1. Na2HCl (R-3m), biaxial ε_∥ = +3%, (0001) plane: PBEsol unit-cell parameter a 3.834 Å, lattice constant c 17.97 Å, density 1.796 g/cm³, nearest-neighbor distance averaged over all atoms 2.631 Å, shortest bond length from H to its first coordination sphere 2.585 Å, maximum first-shell bond length around hydrogen 2.585 Å
2. chalcopyrite MgSiP2: PBE unit-cell parameter a 5.746 Å, lattice constant c 10.25 Å, density 2.244 g/cm³, nearest-neighbor distance averaged over all atoms 2.338 Å, shortest bond length from Si to its first coordination sphere 2.265 Å, maximum first-shell bond length around silicon 2.265 Å; vs measured: a = 5.721 Å (chalcopyrite, 298 K), density = 2.3 g/cm³ (chalcopyrite, 298 K, X-ray)
3. NdNi2GaAl2 (Cmcm): PBE unit-cell parameter a 9.980 Å, lattice constant b 7.838 Å, lattice constant c 5.130 Å
4. In3AlAs4 (Pm): r²SCAN unit-cell parameter a 6.954 Å, lattice constant b 4.230 Å, lattice constant c 7.327 Å, density 5.171 g/cm³, nearest-neighbor distance averaged over all atoms 2.549 Å, cell angle beta (conventional cell) 90.04 °
5. ordered W0.75Mo0.25SSe (Cm): PBE+D3(BJ) unit-cell parameter a 25.55 Å, lattice constant b 3.216 Å, lattice constant c 5.567 Å, density 8.118 g/cm³, nearest-neighbor distance averaged over all atoms 2.446 Å, cell angle beta (conventional cell) 102.5 °
6. RbZn4As3 (P4/mmm), -1.5% biaxial strain in the (001) plane: PBE unit-cell parameter a 4.153 Å, lattice constant c 10.62 Å, density 5.186 g/cm³, nearest-neighbor distance averaged over all atoms 2.677 Å, shortest bond length from Zn to its first coordination sphere 2.511 Å, maximum first-shell bond length around zinc 2.666 Å; vs measured: unstrained RbZn4As3 (P4/mmm): a = 4.171, c = 10.355 Å (200 K, diffraction)
7. Zn2InGaO5 (P63/mmc): PBEsol unit-cell parameter a 3.306 Å, lattice constant c 22.41 Å, density 6.190 g/cm³, nearest-neighbor distance averaged over all atoms 1.976 Å, shortest bond length from Zn to its first coordination sphere 1.959 Å, maximum first-shell bond length around zinc 1.999 Å; vs measured: a = 3.291, c = 22.485 Å (single crystal, single-crystal XRD)
8. Sn4Ge4Te9S3 (P1), -4.5% uniaxial strain along [100]: rVV10 unit-cell parameter a 7.422 Å, lattice constant b 8.124 Å, lattice constant c 10.85 Å, density 5.220 g/cm³, nearest-neighbor distance averaged over all atoms 2.571 Å, shortest bond length from S to its first coordination sphere 2.272 Å
9. IrNi7Si8 (Cm), 4 GPa: PBEsol unit-cell parameter a 10.31 Å, lattice constant b 6.622 Å, lattice constant c 5.610 Å, density 7.179 g/cm³, nearest-neighbor distance averaged over all atoms 2.274 Å, shortest bond length from Si to its first coordination sphere 2.234 Å
10. BaCdAs2O7 (P-1), biaxial ε_∥ = +1.5%, (001) plane: PBEsol unit-cell parameter a 5.908 Å, lattice constant b 7.435 Å, lattice constant c 7.632 Å, density 5.204 g/cm³, nearest-neighbor distance averaged over all atoms 1.847 Å, shortest bond length from As to its first coordination sphere 1.691 Å; vs measured: BaCdAs2O7 (P-1): a = 5.811, b = 7.295, c = 7.72 Å (single crystal, single-crystal X-ray diffraction, on the paper's own axes)
11. Nb4CN2 (I4/mmm), biaxial ε_∥ = -0.75%, (001) plane: r²SCAN unit-cell parameter a 4.388 Å, lattice constant c 8.738 Å, density 8.126 g/cm³, nearest-neighbor distance averaged over all atoms 2.156 Å, shortest bond length from N to its first coordination sphere 2.184 Å, maximum first-shell bond length around nitrogen 2.195 Å
12. ordered In0.2Ga0.6Al0.2Sb (R3m): PBE unit-cell parameter a 4.460 Å, lattice constant c 54.60 Å, density 5.083 g/cm³, nearest-neighbor distance averaged over all atoms 2.708 Å, shortest bond length from Ga to its first coordination sphere 2.687 Å, maximum first-shell bond length around gallium 2.719 Å
13. Ga2Se2Te, 2D form: LDA unit-cell parameter a 3.718 Å, nearest-neighbor distance averaged over all atoms 2.564 Å, vertical height h between the lowest and highest atoms 6.434 Å
14. NbMnIrNi (Pmm2), -0.5% uniaxial strain along [100]: PBEsol unit-cell parameter a 2.716 Å, lattice constant b 3.698 Å, lattice constant c 5.351 Å, density 12.32 g/cm³, nearest-neighbor distance averaged over all atoms 2.575 Å, shortest bond length from Mn to its first coordination sphere 2.609 Å
15. laurite (RuS2): PBE+D3(BJ) unit-cell parameter a 5.593 Å, density 6.270 g/cm³, nearest-neighbor distance averaged over all atoms 2.241 Å, shortest interatomic distance involving Ru 2.342 Å; vs measured: a = 5.59 Å (laurite, natural crystal, X-ray diffraction), density = 6.23 g/cm³ (laurite, calculated from X-ray cell)
16. corundum-type Cr2O3: PBEsol unit-cell parameter a 4.854 Å, lattice constant c 13.74 Å, density 5.399 g/cm³, nearest-neighbor distance averaged over all atoms 1.942 Å, shortest bond length from O to its first coordination sphere 1.942 Å, maximum first-shell bond length around oxygen 2.001 Å; vs measured: a = 4.961 Å (corundum, 298 K), density = 5.225 g/cm³ (eskolaite, X-ray)
17. Cu2NiIn (F-43m), 10 GPa: PBE unit-cell parameter a 5.928 Å, density 9.584 g/cm³, nearest-neighbor distance averaged over all atoms 2.567 Å, average distance from the In site to its 8 nearest neighbors 2.567 Å
18. AgBiSeTe (R3m): PBEsol unit-cell parameter a 4.807 Å, lattice constant c 19.05 Å, density 6.840 g/cm³, nearest-neighbor distance averaged over all atoms 2.767 Å, shortest bond length from Te to its first coordination sphere 2.797 Å, maximum first-shell bond length around tellurium 2.837 Å
19. PdNiSi (P-62m): LDA unit-cell parameter a 6.031 Å, lattice constant c 3.425 Å, density 8.920 g/cm³, nearest-neighbor distance averaged over all atoms 2.332 Å
20. ordered RuGe0.5Si0.5 (Pmn21), biaxial ε_∥ = +0.5%, (001) plane: PBEsol unit-cell parameter a 2.989 Å, lattice constant b 5.890 Å, lattice constant c 6.343 Å, density 9.006 g/cm³, nearest-neighbor distance averaged over all atoms 2.461 Å, shortest bond length from Ru to its first coordination sphere 2.441 Å
21. In2CO (R-3m): PBE unit-cell parameter a 3.428 Å, lattice constant c 16.53 Å, density 7.631 g/cm³, nearest-neighbor distance averaged over all atoms 2.381 Å, shortest bond length from O to its first coordination sphere 2.476 Å, maximum first-shell bond length around oxygen 2.476 Å
22. NbTi3O8 (R-3m), 2.5 GPa: PBEsol unit-cell parameter a 3.426 Å, lattice constant c 33.04 Å, density 5.406 g/cm³, nearest-neighbor distance averaged over all atoms 2.032 Å, average distance from the Ti site to its 8 nearest neighbors 2.090 Å
23. Hf2ZrS6 (R-3), biaxial ε_∥ = +2%, (0001) plane: PBE+D3(BJ) unit-cell parameter a 6.377 Å, lattice constant c 17.09 Å, density 5.303 g/cm³, nearest-neighbor distance averaged over all atoms 2.553 Å, shortest bond length from Zr to its first coordination sphere 2.573 Å, maximum first-shell bond length around zirconium 2.573 Å
24. WTiS3Se (P3m1), 4.5 GPa: rev-vdW-DF2 unit-cell parameter a 3.262 Å, lattice constant c 11.43 Å, density 6.419 g/cm³, nearest-neighbor distance averaged over all atoms 2.424 Å, shortest bond length from S to its first coordination sphere 2.386 Å, maximum first-shell bond length around sulfur 2.413 Å